Simulation summary

[SCAN+rVV10] orthorhombic perovskite YScO3: calculated minimum vertical band gap = 5.065 eV
[hybrid DFT (HSE06)] ordered In0.5Ga0.5P0.5As0.5 in P3m1, +1.6% biaxial strain in the (10-10) plane: calculated minimum vertical band gap = 0.577 eV, elastic strain energy = 5.549 meV/atom, average in-plane stress (tensile positive) = 2.241 GPa
[DSH] NaMg2AlS4 in I-42m, +1.2% biaxial strain in the (100) plane: calculated minimum vertical band gap = 5.536 eV
[TASK] AlBN2 in R3m, at 15 GPa: calculated minimum vertical band gap = 5.021 eV
[vdW-DF3-opt2] Cd2GeTe4 in I-4, on the lattice of Hg2GeTe4: calculated minimum vertical band gap = 0.331 eV
[TASK] MgAl2S4 in R-3m: calculated minimum vertical band gap = 3.934 eV; vs experiment: MgAl2S4 (Pnma): band gap 4.14 eV (single crystal, 300 K, optical energy gap)
[hybrid DFT (HSE06)] GaAlN2 in Pmn21, -3% biaxial strain in the (001) plane: calculated minimum vertical band gap = 4.408 eV
[HISS+SOC] CsRbLiInH6 in P3m1, -0.8% biaxial strain in the (0001) plane: calculated minimum vertical band gap = 3.128 eV
[hybrid DFT (HSE06)] SrZnO2 in Cmcm: calculated minimum vertical band gap = 3.768 eV; vs experiment: SrZnO2 (Pnma): band gap 3.95 eV (nanostructure, optical absorption edge)
[hybrid DFT (HSE06)] ordered In0.5Ga0.25Al0.25N in P3m1: calculated minimum vertical band gap = 1.524 eV
[CAM-B3LYP] ordered Ge0.625Si0.375 in Amm2: calculated minimum vertical band gap = 3.472 eV
[hybrid DFT (HSE06)] CdHg2Zn3S6 in Pmm2: calculated minimum vertical band gap = 1.849 eV
[DD-r²SCANH] baddeleyite TiO2, +3% shear strain between [100] and [010]: calculated minimum vertical band gap = 4.062 eV; vs experiment: unstrained TiO2 (anatase, I41/amd): smallest direct gap 3.5 eV
[HSE06+D3] AlS in P63/mmc, on the lattice of GaS: calculated minimum vertical band gap = 3.202 eV
[SCAN] Ge2As2Te5 in P-3m1, -2.25% uniaxial strain along [11-20]: calculated minimum vertical band gap = 0.318 eV
[hybrid DFT (HSE06)] ordered In0.25Al0.25Ga0.5P in Amm2: calculated minimum vertical band gap = 2.130 eV
[hybrid DFT (HSE06)] Pb3CdSn2Se6 in Amm2 (remark: doubtful): calculated minimum vertical band gap = 1.200 eV
[evGW@r²SCAN] ordered CaSi0.5Ge0.5O3 in Pmc21: calculated minimum vertical band gap = 7.321 eV
[DFT-PBEsol] Mg2SnSiN4 in I-42m, at 20 GPa: calculated minimum vertical band gap = 2.510 eV
[GLLB-SC] fluorite CaF2, +0.75% uniaxial strain along [110]: calculated minimum vertical band gap = 13.20 eV; vs experiment: unstrained CaF2 (Fm-3m): smallest direct gap 12.1 eV (far-UV reflectance)
[M08-SO] ordered AgIn0.5Ga0.5Se0.5Te1.5 in P1, at 6 GPa: calculated minimum vertical band gap = 2.984 eV
[DD-RSH-CAM] MgSiO3 in P21/m: calculated minimum vertical band gap = 9.679 eV; vs experiment: MgSiO3 (enstatite, Pbca): band gap 8.8 eV (300 K, normal-incidence specular reflectance)
[hybrid DFT (HSE06)] Li2ZnSiSe4 in I-4: calculated minimum vertical band gap = 3.749 eV
[r²SCAN+D3(BJ)-ATM] α-V2O5, +2.25% shear strain between [010] and [100]: calculated minimum vertical band gap = 2.419 eV; vs experiment: unstrained V2O5 (Pmmn): smallest direct gap 2.3 eV (powder, diffuse reflectance)